DFT results

| Compound | Symmetry | Case | Method | Remark | Result | experiment |
|---|---|---|---|---|---|---|
| Ga4Ta2ScYAs4 | C222 | -1% uniaxial deformation along [100] | PBEsol | - | length of lattice vector a 8.744 Å; b lattice parameter 9.067 Å; unit cell dimension c 5.163 Å; density ρ 8.716 g/cc; average nearest-neighbor distance 2.686 Å; minimum distance from Y to its nearest neighbors 2.764 Å | - |
| kagome Sn6Mn6Lu | - | magnetic ordering: ferromagnetic | PBE | - | length of lattice vector a 5.434 Å; unit cell dimension c 8.967 Å; density ρ 8.812 g/cc; average nearest-neighbor distance 2.759 Å | Sn6Mn6Lu (P6/mmm): a = 5.507, c = 8.994 Å |
| TbMnHgIn3 | Cmcm | - | PBE | - | length of lattice vector a 4.572 Å; b lattice parameter 17.01 Å; unit cell dimension c 7.176 Å | - |
| ordered Cd0.5Zn0.5O | P3m1 | -2.25% equibiaxial strain in (0001) | PBEsol | - | length of lattice vector a 3.303 Å; unit cell dimension c 5.756 Å; density ρ 6.404 g/cc; average nearest-neighbor distance 2.006 Å; minimum distance from O to its nearest neighbors 1.928 Å; maximum distance from O to its first-shell neighbors 2.181 Å | - |
| TaNbSeSTe2 | P3m1 | at 4 GPa | r2SCAN+D3(BJ) | - | length of lattice vector a 3.474 Å; unit cell dimension c 25.53 Å; density ρ 7.966 g/cc; average nearest-neighbor distance 2.599 Å; minimum distance from S to its nearest neighbors 2.453 Å; maximum distance from S to its first-shell neighbors 2.457 Å | - |
| Ni2RuSi6 | P-3m1 | +0.8% equibiaxial strain in (0001) | PBEsol | - | length of lattice vector a 3.883 Å; unit cell dimension c 9.468 Å; density ρ 5.196 g/cc; average nearest-neighbor distance 2.351 Å; minimum distance from Si to its nearest neighbors 2.315 Å; maximum distance from Si to its first-shell neighbors 2.839 Å | - |
| Cd2MnTe3 | Cm | +1% uniaxial strain along [010] | PBEsol | - | length of lattice vector a 7.734 Å; b lattice parameter 4.572 Å; unit cell dimension c 10.97 Å; density ρ 5.675 g/cc; average nearest-neighbor distance 2.732 Å; minimum distance from Cd to its nearest neighbors 2.785 Å | - |
| LiNbO3-type SnMnO3 | - | - | PBEsol | not the ground state | length of lattice vector a 5.382 Å; unit cell dimension c 14.09 Å; density ρ 6.248 g/cc; average nearest-neighbor distance 2.062 Å | - |
| Ga5P2As3 | Imm2 | -2% uniaxial strain along [010] | PBEsol | - | length of lattice vector a 3.943 Å; b lattice parameter 19.30 Å; unit cell dimension c 5.612 Å; density ρ 4.942 g/cc; average nearest-neighbor distance 2.375 Å; minimum distance from Ga to its nearest neighbors 2.341 Å | - |
| V2Fe21B6 | Fm-3m | - | PBE | - | length of lattice vector a 10.56 Å | - |
| NiVFeO4 | Cc | - | PBE+U | - | length of lattice vector a 8.466 Å; b lattice parameter 8.577 Å; unit cell dimension c 5.996 Å; interaxial angle β in the conventional cell 134.4 deg | - |
| FeMoLa2Si2 | P-4m2 | - | PBE | - | length of lattice vector a 4.061 Å; unit cell dimension c 7.748 Å; density ρ 6.312 g/cc; average nearest-neighbor distance 2.699 Å | - |
| CoRh2O4 | Fd-3m | at 6 GPa | PBE | - | length of lattice vector a 8.469 Å; density ρ 7.188 g/cc; average nearest-neighbor distance 1.980 Å; minimum distance from Co to its nearest neighbors 1.951 Å; maximum distance from Co to its first-shell neighbors 1.951 Å; ΔV/V0 -3.017 % | CoRh2O4 (spinel, Fd-3m) at ambient pressure: a = 8.501 Å (quenched from 1273 K, X-ray diffraction) |
| Au3Li2F6 | C2/m | - | PBE | - | length of lattice vector a 6.138 Å; b lattice parameter 5.686 Å; unit cell dimension c 9.423 Å; density ρ 7.339 g/cc; average nearest-neighbor distance 1.941 Å; interaxial angle β in the conventional cell 98.52 deg | - |
| AlInO3 | R32 | -0.75% equibiaxial strain in (11-20) | PBE | - | length of lattice vector a 5.219 Å; unit cell dimension c 13.66 Å; density ρ 5.830 g/cc; average nearest-neighbor distance 1.980 Å; minimum distance from Al to its nearest neighbors 1.925 Å; maximum distance from Al to its first-shell neighbors 1.998 Å | - |
| MoTiN | Imma | - | PBEsol | - | length of lattice vector a 4.140 Å; b lattice parameter 4.253 Å; unit cell dimension c 8.028 Å; density ρ 7.417 g/cc; average nearest-neighbor distance 2.021 Å | - |
| ordered Ba0.5Sr0.5TiO3 | P4mm | -1.6% equibiaxial strain in (001) | PBE | - | length of lattice vector a 5.521 Å; unit cell dimension c 4.208 Å; density ρ 5.396 g/cc; average nearest-neighbor distance 2.056 Å; minimum distance from O to its nearest neighbors 1.818 Å; maximum distance from O to its first-shell neighbors 1.966 Å | - |
| VAuF4 | Pmmn | - | PBE+U | - | length of lattice vector a 8.005 Å; b lattice parameter 8.935 Å; unit cell dimension c 3.066 Å | - |
| wurtzite InP | P63mc | - | PBEsol | - | length of lattice vector a 4.142 Å; unit cell dimension c 6.799 Å; density ρ 4.792 g/cc; average nearest-neighbor distance 2.539 Å; minimum distance from In to its nearest neighbors 2.539 Å; maximum distance from In to its first-shell neighbors 2.547 Å | InP (F-43m): density = 4.78 g/cm³ (single crystal, 298 K); InP (P63mc): a = 4.142, c = 6.801 Å (nanostructure, X-ray diffraction) |
| PbCd6HgSe8 | Pm | +0.5% biaxial strain in the (001) plane | PBEsol | - | length of lattice vector a 7.557 Å; b lattice parameter 4.363 Å; unit cell dimension c 14.37 Å; density ρ 6.007 g/cc; average nearest-neighbor distance 2.657 Å; minimum distance from Se to its nearest neighbors 2.633 Å | - |
| δ′-Ti2N | I41/amd | +0.8% biaxial strain in the (001) plane | PBE | - | length of lattice vector a 4.182 Å; unit cell dimension c 8.832 Å; density ρ 4.720 g/cc; average nearest-neighbor distance 2.045 Å; minimum distance from N to its nearest neighbors 2.045 Å; maximum distance from N to its first-shell neighbors 2.097 Å | unstrained Ti2N (P42/mnm): density = 4.91 g/cm³ (X-ray density); unstrained Ti2N (tetragonal ordered, I41/amd): a = 4.226, c = 8.452 Å (annealed at 800 K) |
| InMg6LiO8 | P4/mmm | +1.5% equibiaxial strain in (110) | PBE | - | length of lattice vector a 4.323 Å; unit cell dimension c 8.811 Å; density ρ 3.989 g/cc; average nearest-neighbor distance 2.109 Å; minimum distance from Mg to its nearest neighbors 2.022 Å; maximum distance from Mg to its first-shell neighbors 2.384 Å | - |
| NbTa6C7 | R-3m | +1% equibiaxial strain in (0001) | PBEsol | - | length of lattice vector a 3.174 Å; unit cell dimension c 53.49 Å; density ρ 13.48 g/cc; average nearest-neighbor distance 2.229 Å; minimum distance from Ta to its nearest neighbors 2.221 Å; maximum distance from Ta to its first-shell neighbors 2.235 Å | - |
| ordered Sb2Se2.5S0.5 | - | 2D form, uniaxial strain εyy = +1.6%, y in-plane and ⊥ shortest lattice vector | PBEsol | - | length of lattice vector a 3.905 Å; b lattice parameter 14.33 Å; average nearest-neighbor distance 2.608 Å; thickness d from the bottommost to the topmost atom 6.761 Å; minimum distance from Se to its nearest neighbors 2.617 Å; maximum distance from Se to its first-shell neighbors 3.165 Å | - |